Simulation summary

## OsSSb [P2$_1$/c, #14], +4.5% uniaxial strain along [100], other dimensions held
SevenNet-l3i5 (machine-learned potential) results
ΔE vs. the undeformed cell: 20.27 meV per atom
uniaxial stress (tension positive): 7.331 GPa

## Al$_2$C$_4$Ta$_3$Ti$_3$ [P$\bar{3}$m1, #164]
PET-OMat-S (machine-learned potential) results
K$_0$: 177 GPa

## ordered In$_{0.5}$Al$_{0.5}$N [P3m1, #156], -0.5% biaxial strain in the (0001) plane
PET-OMAD-S (machine-learned potential) results
ΔE vs. the undeformed cell: 0.593 meV per atom
average in-plane stress (tensile positive): -1.523 GPa

## S$_2$Se$_2$SnZr [Cm, #8], +1.2% biaxial strain in the (100) plane
PBE+D3(BJ) results
remark: doubtful
N(E) within ~0.2 eV of E$_F$: 0.189 states/eV per atom

## Zn2SeTe [R3m]
Stillinger-Weber (force field) results
volume per atom: 26 Å³ per atom

## wurtzite GaAs [P63mc], at 2 GPa
LAK results
volume per atom: 23 Å³ per atom
experiment: GaAs (F-43m) at ambient pressure: volume = 22.59 Å³/atom (diffraction)

## HfNbSe$_6$Zr [P3m1, #156], on the lattice of HfZrNbS6
LDA results
N(E) within ~0.2 eV of E$_F$: 0.383 states/eV per atom

## Co3Ir2Si10 [C2/m]
MACE-MPA-0 (machine-learned potential) results
Hill-averaged shear modulus G$_H$: 43.58 GPa
polycrystalline Young's modulus (Hill): 120.9 GPa
Voigt-Reuss-Hill Poisson ratio ν$_{VRH}$: 0.387
polycrystalline longitudinal elastic wave velocity v$_l$: 5.954 km s⁻¹
polycrystalline shear wave velocity: 2.559 km s⁻¹
Debye temperature derived from elastic moduli: 357.1 K

## zinc-blende GaN [F-43m], on the lattice of AlN
PBEsol results
mean electronic dielectric constant ε$_∞$: 5.515
directionally averaged long-wavelength refractive index: 2.348
n$_e$ − n$_o$: 0.000
experiment: unstrained GaN (zinc blende, F-43m): electronic permittivity = 5.35 (single crystal, 300 K), refractive index = 2.3 (infrared)

## tetragonal platinum monosulfide, -0.75% biaxial strain in the (001) plane
PET-MAD-S 1.6 (machine-learned potential) results
lowest zone-centre optic mode frequency (negative when imaginary): 108.5 cm-1

## ordered W$_{0.5}$Mo$_{0.5}$S$_2$ [P$\bar{6}$m2, #187], +3% biaxial strain in the (0001) plane, other dimensions held
HSE06@PBE results
calculated VBM–CBM gap: 1.0 eV
experiment: unstrained W0.5Mo0.5S2 (alloy, P63/mmc): band gap = 1.4 eV (photoluminescence at ambient conditions)

## CoNiSi$_4$ [P4/mmm, #123], -3% biaxial strain in the (001) plane
PBEsol results
volume per atom: 12 Å³ per atom

## HgS$_2$Sn [Pm, #6]
rVV10 results
remark: without LO-TO splitting
highest phonon wavenumber at q = 0 (without LO–TO splitting): 190 cm-1

## magnesium metatitanate [C2/m, #12], +3% biaxial strain in the (001) plane, other dimensions held
rSCAN results
direction-averaged hole mass m$_h$ (harmonic mean): 2.748 m0

## GaNi$_6$Sn [P$\bar{6}$m2, #187], +2.4% biaxial strain in the (0001) plane
LDA results
remark: doubtful
N(E) within ~0.2 eV of E$_F$: 0.686 states/eV per atom

## O$_2$SnZn [P4mm, #99], at 6 GPa
GLLB-SC results
remark: doubtful
direction-averaged hole mass m$_h$ (harmonic mean): 0.510 m0